Simulation summary

Q: What does r2SCAN give for Au5Ag in Cmmm (+0.5% uniaxial strain along [010]) (remark: without LO-TO splitting)?
A: The ω_max(Γ) is 146 1/cm.

Q: What does MACE-MPA-0 (machine-learned potential) give for AgBr2K3 in I4/mmm?
A: The lowest zone-center optical phonon frequency (negative if imaginary) is 28.84 1/cm.

Task: estimate the r2SCAN+SOC result for Rb2LiIrBr6 in P-3m1.
Answer: volume per atom 30.6 Å³/atom

Task: estimate the PET-OMAD-S (machine-learned potential) result for AlCuMg in Imma (at 20 GPa).
Answer: lowest zone-center optical phonon frequency (negative if imaginary) 112.2 1/cm

Q: What does optB88-vdW give for CaGaIr2Y in Imm2 (under +1.5% shear between [001] and [100])?
A: The calculated Eg is 0.00 eV.

Task: estimate the LDA result for Ta2Co in I4/mcm.
Answer: volume per atom 14.7 Å³/atom
When Ta2Co (I4/mcm) is measured, the volume is 15.49 Å³/atom (diffraction).

Task: estimate the r2SCAN-L result for C3GeSn2 in P3m1.
Answer: volume per atom 14.8 Å³/atom

Q: What does r2SCAN give for Be2Li2PSb in P4mm (keeping the Li2Be2PAs lattice)?
A: The average nearest-neighbor distance is 2.359 Å and the mean distance d_avg of the 4 nearest atoms from the Sb site is 2.429 Å.

Task: estimate the PBEsol result for nickel monosilicide in Immm.
Answer: mass density 5.907 g/cm^3, average nearest-neighbor distance 2.330 Å, cell parameter a 3.027 Å, cell length b 4.956 Å, cell length c 6.505 Å and mean distance d_avg of the 6 nearest atoms from the Ni site 2.340 Å
In experiments on NiSi (Pnma), the density is 5.92 g/cm³.

Q: What does PET-OMAD-S (machine-learned potential) give for AuMo in P2_1/m (remark: without LO-TO splitting)?
A: The ω_max(Γ) is 244 1/cm.

Task: estimate the N12 result for InPS3Se in P1 (-3% uniaxial strain along [001]).
Answer: strain energy 2.880 meV per atom and uniaxial tensile stress (negative in compression) -1.056 GPa

Q: What does HSE06 give for TiPtIn in P63/mmc?
A: The calculated Eg is 0.00 eV.